Simulation summary

When AuCu2Al3 [P4/mmm] is calculated with r2SCAN, the density of states N(E) averaged over approximately EF ± 0.2 eV is 0.232 states/eV per atom.
We ran r2SCAN on orthorhombic Pt1 Si4 [Ccce] (at 2.5 GPa) and found that its length of lattice vector a is 5.508 Å, its length of lattice vector b is 9.876 Å, its cell length c is 5.529 Å, its ρ is 6.790 g/cc, its average nearest-neighbor distance is 2.429 Å and its min. Pt–1NN distance is 2.471 Å.
We ran HSEsol on rhombohedral ordered CoGa0.75Al0.25 [R-3m] (at 4.5 GPa) and found that its density of states N(E) averaged over approximately EF ± 0.2 eV is 0.239 states/eV per atom.
When tetragonal Hf1 Si1 Ti1 [P4/nmm] is calculated with HSE06 (remark: doubtful: it includes the strain energy of another functional's geometry), the E_f is -0.8 eV atom⁻¹.
When tetragonal Ba2 Cu1 O6 U1 [I4/mmm] is calculated with MS1, the max. atomic spin moment ms is 0.656 μB.
As measured, Mg3P2 (Pn-3m) has a volume of 20.75 Å³/atom (diffraction). We ran mBEEF on monoclinic magnesium phosphide [C2/m] and found that its volume per atom is 20 Å³/atom.
We ran LAK on tetragonal Pd1 Rh1 [I41/amd] (+3% uniaxial strain along [001], other dimensions held) and found that its density of states N(E) averaged over approximately EF ± 0.2 eV is 1.705 states/eV per atom and its average band velocity magnitude at EF is 2.966 10⁵ m/s.
We ran PET-OMat-S (machine-learned potential) on Ag2CuAl [P4/mmm] and found that its Hill shear modulus is 25.71 GPa, its VRH Young's modulus is 70.99 GPa, its C11 is 111.8 GPa, its C12 is 90.84 GPa, its C13 is 94.76 GPa and its C33 is 109.0 GPa.
Experiment gives CsH (Fm-3m) a volume of 32.40 Å³/atom (diffraction). When cubic cesium hydride [Pm-3m] is calculated with PBEsol, the volume per atom is 26 Å³/atom.
We ran LAK on wolframite indium tantalate [P2/c] (-1% uniaxial strain along [100]) (remark: doubtful) and found that its hole eff. mass (directional harmonic avg.) is 2.128 m_0.
We ran LDA on monoclinic Pt2 Se10 Sn2 Ti1 [C2/m] (remark: doubtful: it includes the strain energy of another functional's geometry) and found that its E_f is -0.5 eV atom⁻¹.
We ran PBEsol on orthorhombic strontium pyroniobate [Cmc21] and found that its electron effective mass is 0.89 m_0.
When Ru2As3Bi [Pm] is calculated with MVS, the median optical transition energy is 3.047 eV.
When rhombohedral yttrium oxyiodide [R-3m] (+1.2% biaxial strain in the (0001) plane) is calculated with LDA, the hole eff. mass (directional harmonic avg.) is 0.744 m_0.
We ran HSEsol on Ba2CoZnO2S2 [P3m1] (+2.4% biaxial strain in the (0001) plane) and found that its calculated VBM–CBM gap is 2.7 eV.
We ran WC on tetragonal Al6 Ir1 Y1 [P4/mmm] and found that its density of states N(E) averaged over approximately EF ± 0.2 eV is 0.352 states/eV per atom.